compound	symmetry	system	functional	remark	result	measured
Ca2P2Se6	R-3, rhombohedral	-	HSE06	-	V/N 30.2 Å³ per atom	Ca2P2Se6 (P21/c): volume = 24.90 Å³/atom (diffraction)
Zn8I2O15	P-31m, trigonal	-	r2SCAN	-	V/N 10.6 Å³ per atom	-
Al2SnTe4	I422, tetragonal	(100) surface	r²SCAN+rVV10	-	valence band maximum below the vacuum level 5.97 eV	-
ZrSi2N4	P-3m1, trigonal	-	r2SCAN	-	net spin moment 0.00 Bohr magnetons per atom	-
HgBeO2	I-42d	-	G0W0@r²SCAN	-	bandgap calculated with G0W0 1.55 eV	-
BaAgP	P63/mmc, hexagonal	-	r2SCAN	-	ρ_calc 5.84 g/cc; energy relative to competing phases -64 meV per atom; cohesive energy 3.65 eV atom⁻¹	-
CaPt12Zn3	Im-3m	-	r2SCAN	-	V/N 15.3 Å³ per atom	-
Mg2SnGeN4	Pc	-	HSE06	-	net spin moment 0.00 Bohr magnetons per atom	-
BeSiN2	P41212	-	a calculation of effective masses (r²SCAN on HSE06's structure, without spin-orbit coupling)	-	conduction-band density of states effective mass 0.80 m_0; hole density-of-states effective mass 1.56 m_0; average hole effective mass 1.47 m_0; minimum energy separation to the next conduction band for states near the CBM 0.13 eV; minimum directional electron effective mass 0.45 m_0; largest principal value of the conduction-band effective mass tensor 0.64 m_0	-
MoO3	I-42d	-	r²SCAN+U	-	net spin moment 0.00 Bohr magnetons per atom	-
ZrSn3O8	P-421m	-	r2SCAN	-	formation energy from the elements -2.30 eV atom⁻¹	-
Ba10La2Cu3O6N6	Immm, orthorhombic	-	r2SCAN	-	calculated Eg 0.00 eV	-
Mg2SnSiN4	I-42m, tetragonal	-	HSE06	-	calculated Eg 2.67 eV	-
CdZnBe2Te4	I-4, tetragonal	-	r2SCAN	-	net spin moment 0.00 Bohr magnetons per atom	-
K2BaV2(PO4)4	C2/m, monoclinic	-	r²SCAN+U	the magnetic order is undecided	largest site-resolved magnetic moment 0.81 μB; saturation magnetization 0.00 T; energetic preference for ferromagnetism over the lowest-lying alternative ordering -1 meV per magnetic atom	-
Ti3Mo2Tc2	R-3m	(01-12) surface	r2SCAN	-	surface energy γ 2.95 J/m^2	-
W4BeB4	Cmcm	-	r2SCAN	-	formation energy from the elements -0.32 eV atom⁻¹	-
Mg2CdZn2S5	I-4m2, tetragonal	-	r2SCAN	-	net spin moment 0.00 Bohr magnetons per atom	-
Au2Ti2Ta2N3	R-3m, rhombohedral	-	r2SCAN	-	net spin moment 0.00 Bohr magnetons per atom	-
ScGa7N8	Cm	-	r2SCAN	-	r2SCAN electronic dielectric constant 5.61	-
WMoSeS3	Pnma, orthorhombic	interstitial H atom	r²SCAN+rVV10, against HSE06's band edges	-	donor CTL below the CB minimum 0.46 eV; acceptor level above the VBM 1.21 eV; deepest defect level measured from the nearest band edge 0.46 eV; ΔE_form(H_i, q = +1) at the VBM 1.26 eV	-
ZnIn2GeN4	I-42m, tetragonal	-	HSE06	-	calculated minimum direct energy gap 1.53 eV; bandgap calculated with spin–orbit coupling (SOC) 1.53 eV	-
β-Li3TaO4	-	-	HSE06	-	calculated Eg 6.30 eV	smallest direct gap = 4.85 eV (diffuse reflectance)
Li3YI6	C2, monoclinic	-	HSE06	-	calculated minimum direct energy gap 4.06 eV	-
Ba2SrLa2Cu2Ti3O15	Pma2, orthorhombic	-	r²SCAN+U	-	relative mass loss Δm/m0 for the first O2 release step 1.4 %	-
Ca2ZnN2	I4/mmm, tetragonal	(001) surface	r2SCAN	-	r2SCAN-calculated energy of nondissociative adsorption of NH3 -0.57 eV	-
inverse trirutile Cr2WO6	-	-	r²SCAN+U	-	bulk elastic modulus 233 GPa	-
CsNa2TaP8	P4/nnc, tetragonal	-	r²SCAN+rVV10	-	net spin moment 0.00 Bohr magnetons per atom	-
Ti5Ru4	P-3m1, trigonal	-	r2SCAN	-	modulus of rigidity 106 GPa; E-modulus 271 GPa	-
Ni2TiIn	Fm-3m, cubic	(331) surface, non-spin-polarized	r2SCAN	-	surface energy γ 1.84 J/m^2	-
Zr6IrGa2	P-62m	-	r2SCAN	-	formation energy from the elements -0.58 eV atom⁻¹	-
Na3Ca2SbO6	Fddd, orthorhombic	-	r2SCAN	-	formation energy from the elements -2.33 eV atom⁻¹	-